First-principles data

1. InGaAl2N4 in P3m1: HSE theoretical smallest direct gap 2.349 eV
2. C5H10N2O6 in P21, at 4 gigapascals: M06-2X theoretical smallest direct gap 9.683 eV
3. C40H60N2O6 in P-1, at 4 gigapascals: HSE06+D3(BJ) theoretical smallest direct gap 1.597 eV [measured: C40H60N2O6 (P-1): optical gap 1.91 eV (film, optical absorption)]
4. Li3MoO3F3 in R3: HSE theoretical smallest direct gap 5.886 eV